DFT results

Au2AgCuIn in R3m | PET-MAD-S 1.6 (machine-learned potential) (remark: without LO-TO splitting) | top optical phonon: 195 cm-1
AlN₂W in P3m1, no. 156 | DFT-r2SCAN | energy of formation: -0.8 eV/atom
Cd₂Mg₆S₃Te₉Zn₄ in Pm, no. 6 | DFT-PBEsol | mean electron mass: 0.12 m_e
GeKLaS₄ in P2₁, no. 4, neutral S vacancy defect (site 4 of 4), 28 atoms per supercell, pure elements as reference | PET-OMat-S (machine-learned potential) | defect formation energy: 1.7 eV
stannite-type CdCu₂SiTe₄, As incorporated on the Cd sublattice, 1 out of 4 | SevenNet-0 (machine-learned potential) | substitution energy: 1.3 eV
sodium copper trifluoride in Pnma, no. 62, (100) slab, film thickness 8.3 Å | DFT-r2SCAN | electron affinity: 5.6 eV
ScCo2 in P63/mmc, (10-10) surface, 4.1 Å film | DFT-r2SCAN | mean distance to the nearest neighbour: 2.423 Å | distance between the film's outermost nuclei: 3.343 Å | shortest distance between two atoms: 2.263 Å
Au₂GaSn₂ in Cmc2₁, no. 36 | DFT-PBEsol (remark: without LO-TO splitting) | top optical phonon: 201 cm-1
PtS₄Ti in I4₁md, no. 109 | PBEsol+DMFT | theoretical band gap: 0.0 eV
4H(a)-tantalum diselenide, Ge incorporated on the Se sublattice (site 1 of 4), 1 out of 24 | HSE06+D3(BJ) | substitution energy: 3.0 eV
AuGe₈La₄Pt₃ in Cm, no. 8 | DFT-r2SCAN | energy of mixing from LaPtGe2 and LaAuGe2 in the Cmcm structure: -3.134 meV/atom
Nb5Pd4Au in P4/mmm, (110) surface, 7.9 Å film | HISS | work function: 4.1 eV
Ba₆PtS₅ in C2/m, no. 12, neutral Ba vacancy defect (site 2 of 2), 36 atoms per supercell | r²SCAN+rVV10 | net spin moment of the cell: 1.981 μB | largest spin moment on one atom: 0.617 μB
InIrO₄ in P2/c, no. 13, neutral Ir vacancy defect, 24 atoms per supercell, pure elements as reference | rev-vdW-DF2 (remark: doubtful: it includes the strain energy of another functional's geometry) | defect formation energy: 5.8 eV
Au₃CuMg in C2/c, no. 15, Sn incorporated on the Mg sublattice, 1 out of 6 | PET-OMAD-S (machine-learned potential) | substitution energy: 1.2 eV
AsIn₃P₂ in P6₃mc, no. 186, (10-10) slab, film thickness 7.3 Å | HSEsol | ionization energy: 5.5 eV
Ca₃Se₄Sn in P4/mmm, no. 123, (110) slab, film thickness 11.8 Å | SCAN+rVV10 | ionization energy: 4.3 eV
Au₂BiIn₂Sb in P-4m2, no. 115, Sn incorporated on the In sublattice (site 1 of 2), doped with 25% tin | LDA (VWN) | density of states within about 0.4 eV of the Fermi level: 0.440 states/eV per atom
BaGeSiZn₂ in I4mm, no. 107, La incorporated on the Ba sublattice, 1 out of 5 | DFT-r2SCAN | substitution energy: -0.3 eV
Au₃Cu₁₃ in Amm2, no. 38, Ag incorporated on the Au sublattice (next to 2 Au and 10 Cu), 1 out of 6 | DFT-HSE06 | substitution energy: 0.4 eV
CoGe₃Ti₄ in I4/mcm, no. 140, (101) slab, film thickness 8.8 Å | DFT-r2SCAN | surface energy: 1.8 J/m2
strontium titanate in R-3, no. 148, (11-20) slab, film thickness 5.4 Å | DFT-HSE06 | ionization energy: 6.7 eV; vs expt.: SrTiO3 (cubic perovskite, Pm-3m): ionisation energy = 7.5 eV ((001) face, photoelectron spectroscopy)
CoPt₅ in P-62m, no. 189, (10-10) slab, film thickness 12.3 Å | DFT-r2SCAN | mean distance to the nearest neighbour: 2.652 Å | distance between the film's outermost nuclei: 10.84 Å | shortest distance between two atoms: 2.590 Å
Mo₂Ru₃W in P-6m2, no. 187, neutral antisite Mo on the W sublattice, 54 atoms per supercell, pure elements as reference | DFT-PBEsol | defect formation energy: -0.1 eV
Cu₃Mn₃Se₈ in R-3m, no. 166, Co incorporated on the Cu sublattice (4-fold site), 1 out of 6 | OFR2 (remark: doubtful) | density of states within about 0.4 eV of the Fermi level: 0.534 states/eV per atom | spin polarisation near the Fermi level: 15.15 % | net spin moment of the cell: 15.39 μB | largest spin moment on one atom: 3.021 μB
Sr3Ca2Al5Sn in P-6m2, Cd substituting for Ca, 16.7% Cd | AM05 | density of states within about 0.4 eV of the Fermi level: 0.453 states/eV per atom
Cu₂S₂SiTe₂Zn in Fmm2, no. 42 | r²SCAN+D4 | theoretical widest gap near the Fermi level: 0.432 eV | theoretical gap between filled and empty levels: 0.432 eV
Na2Cu2ZrS4 in C2/m, (010) surface, 5.5 Å film | DFT-HSE06 | surface energy: 0.6 J/m2
GeSi3 in P-4m2, (100) surface, 13.6 Å film, hydrogen-capped | DFT-PBEsol | ionization energy: 4.5 eV
GeMnNa₂O₄ in Pc, no. 7, neutral Ge vacancy defect, 32 atoms per supercell | MVS | net spin moment of the cell: 16 μB | largest spin moment on one atom: 3.694 μB
MoO2Cl2 in Cc, sheet, 2 layers | DFT (LDA) | electron affinity: 5.8 eV
Ta2Fe3Co in P63/mmc, (10-10) surface, 4.1 Å film | HSE03 | density of states within about 0.2 eV of the Fermi level: 0.618 states/eV per atom | spin polarisation near the Fermi level: -1.24 % | largest spin moment on one atom: 3.254 μB